DFT results

DFT-PBE gives hcp Hf (P63/mmc) a volume of 22.5 A^3/atom. Measurements on Hf (P63/mmc) find a volume of 22.38 Å³/atom (diffraction).

DFT (r2SCAN) gives millerite (NiS) (R3m) a volume of 13.9 A^3/atom. When NiS (R3m) is measured, the volume is 13.96 Å³/atom (diffraction).

rVV10 predicts that tetragonal SnVRh2 (I4/mmm, tetragonal) has a volume of 15.7 A^3/atom. Experimentally, it has a volume of 15.04 Å³/atom (diffraction).

G0W0 and the Wannier-Mott model, for the lowest exciton, which may be dark or indirect gives NaInTe2 (I4/mcm) (on the r2SCAN+rVV10 structure) (remark: estimated for the indirect exciton, with the direct one at 1.84 eV, and with the binding by the Wannier–Mott model) a theoretical optical bandgap (Eg^opt) of 1.64 eV.